Calculated properties

Formula  Symmetry  Case  Method  Remark  Result  experiment
SnPtS$_{2}$Se$_{2}$  P2/m  -  PET-OMat-S (machine-learned potential)  doubtful: it includes the strain energy of another functional's geometry  enthalpy of formation -0.38 eV/atom  -
CoCu  Cmmm  at 10 GPa  vdW-DF-cx  -  magnetization M 0.77 Bohr magnetons per atom  -
Hg$_{2}$SSe  P3m1  -1% (0001) biaxial strain  r2SCANh  doubtful: the k-mesh, or the interpolation on it, may be too coarse  calculated lowest direct band-gap energy E$_{dir}$ 0.250 eV  -
Ba$_{4}$SrZr$_{5}$O$_{15}$  Cmmm  -  PBEsol  -  calculated lowest direct band-gap energy E$_{dir}$ 3.174 eV  -
Ba2InCrO5  Ima2  -  PBE+U  -  enthalpy of formation -2.48 eV/atom  -
HfSnS$_{4}$  Cmmm  +1% (001) biaxial strain  PBE  -  longest center-to-vertex distance in the Hf coordination polyhedron 2.612 Å; lattice strain Δd/d$_{0}$ of the (001) planes -0.728 %  -
alpha-Ge  -  -  PBE  -  cell volume per atom 24.0 A^3/atom  volume 22.63 Å³/atom (diffraction)
Sb$_{6}$TeSe$_{5}$  P3m1  -  LDA  doubtful: it includes the strain energy of another functional's geometry  enthalpy of formation -0.22 eV/atom  -